Computed values

Hf3Zr3CoSb2 (space group P-62m) by SG4 → density of electronic states g(E) within roughly 0.2 eV on either side of the Fermi level 0.754 states/eV per atom, Voigt–Reuss–Hill shear modulus 79.03 GPa, Hill Young's modulus E_H 197.6 GPa, elastic stiffness constant C11 233.6 GPa, elastic stiffness constant C12 91.81 GPa, elastic stiffness constant C13 83.13 GPa
Co₂B (space group P6₃/mmc) by DFT-LDA → magnetic moment 0.34 Bohr magnetons per atom; vs measured: Co2B (I4/mcm): saturation moment per atom 0.5222 μB (single crystal, easy-axis spontaneous magnetization from Arrott-Belov plots)
ZnAu2Ga (space group P63/mmc), on the lattice of MgAu2Ga by DFT-LDA → density of electronic states g(E) within roughly 0.2 eV on either side of the Fermi level 0.204 states/eV per atom
Sn2Ge5Se7 (space group R-3m) by sX-LDA → calculated E_g 0.00 eV